First-principles data

## Hf2PbSi3N8 in C2
PBEsol results
remark: doubtful
hole eff. mass (directional harmonic avg.): 1.950 mₑ

## tetragonal In<sub>2</sub>PSb in No. 115, Sn on the Sb site, site fraction 1/8
PBEsol results
energy of substitution: 0.76 eV

## ZnTe in F-43m
Stillinger-Weber (force field) results
V/N: 28.4 A^3/atom
measured: volume 28.22 Å³/atom (diffraction)

## MgZn2-type Al<sub>2</sub>Hf, neutral Hf-on-Al antisite defect (site 1 of 2), Al-rich limit, 36-atom supercell
r2SCAN results
defect formation enthalpy ΔH<sub>f</sub>: 3.49 eV

## orthorhombic AuRbS in No. 63, (1 0 0) facet, 13.2 Å thin film
PBEsol results
surface energy γ: 0.19 J m-2

## monoclinic Al<sub>6</sub>Ag in No. 12
EAM (force field) results
B<sub>0</sub>: 88 GPa

## SnTaVS6 in P312, sheet, 2 layers
r2SCAN results
net magnetic moment μ: 0.20 μ_B/atom

## face-centered cubic Ni, (1 1 1) facet, 10.0 Å thin film
PBE results
remark: doubtful: it includes the strain energy of another functional's geometry
surface energy γ: 1.89 J m-2
measured: Ni (Fm-3m): mean surface energy 1.94 J/m² (at melting point, in vacuum, zero creep)

## orthorhombic NiPdCoMn in No. 25, (1 1 0) facet, 6.3 Å thin film
PBE results
WF: 4.52 eV

## TiGeSi in F222, (110) surface, 6.3 Å film
optB88-vdW results
remark: doubtful: it includes the strain energy of another functional's geometry
surface energy γ: 1.62 J m-2

## trigonal SnSi<sub>11</sub> in No. 156, P on the Si site (site 7 of 11), site fraction 1/44
B3LYP results
remark: doubtful
total magnetic moment per cell: 0.500 μB
maximum site-projected spin moment: 0.008 μB

## cubic Pb<sub>6</sub>SrBa in No. 225
PBE results
Debye temperature from elastic wave velocities: 152.3 K
measured: Ba0.5Sr0.5Pb3 (alloy, P63/mmc): Debye temperature 127 K (calorimetric, low-temperature Cp/T against T^2 fit)

## MoPt2-type Ni<sub>2</sub>V, (1 0 0) facet, 6.2 Å thin film
LDA results
WF: 4.60 eV

## monoclinic Ba<sub>3</sub>P<sub>4</sub> in No. 9, neutral H interstitial defect, P-rich limit, 28-atom supercell
MACE-MPA-0 (machine-learned potential) results
defect formation enthalpy ΔH<sub>f</sub>: 0.25 eV

## orthorhombic TiNiSi in Pnma, (001) surface, 7.0 Å film
PBE results
WF: 3.93 eV

## monoclinic Ti<sub>2</sub>GeSi<sub>3</sub> in No. 5, (1 0 0) facet, 6.3 Å thin film
PBE results
remark: doubtful: it includes the strain energy of another functional's geometry
surface energy γ: 1.78 J m-2

## monoclinic Sn<sub>2</sub>Si<sub>4</sub>C<sub>5</sub>Ge in No. 8
PBEsol results
density of states within about 0.4 eV of the Fermi energy: 0.109 states/eV per atom

## tetragonal TiPbO<sub>3</sub> in No. 99
PET-OMat-S+D3(BJ) (machine-learned potential) results
maximum zone-centre phonon frequency ω<sub>max</sub> of the modelled cell: 805.2 cm-1

## β-MoSi<sub>2</sub>, vanadium on the Mo site, 16.7% V doping
LDA (VWN) results
theoretical HOMO-LUMO gap: 0.000 eV

## ZrGeTe4 in Cmc21, (110) surface, 3.8 Å film
r2SCAN results
electron affinity (EA): 3.93 eV

## monoclinic BiSbBr<sub>6</sub> in No. 5
PBE+D3(BJ) results
ΔE<sub>f</sub>: -0.91 eV atom⁻¹

## monoclinic AlScN<sub>2</sub> in No. 8
LDA results
remark: doubtful: it relaxed to a cell whose proportions differ from the given one's by over 8%
hole eff. mass (directional harmonic avg.): 0.514 mₑ
mixing energy relative to AlN and ScN in the P63mc structure: 119.0 meV atom⁻¹

## BaCaRu2O6 in Fm-3m
HSE06 results
maximum site-projected spin moment: 1.269 μB

## rhombohedral NiCoGeSi<sub>3</sub> in No. 160, (11-20) facet, 3.8 Å thin film
r2SCAN results
surface energy γ: 1.44 J m-2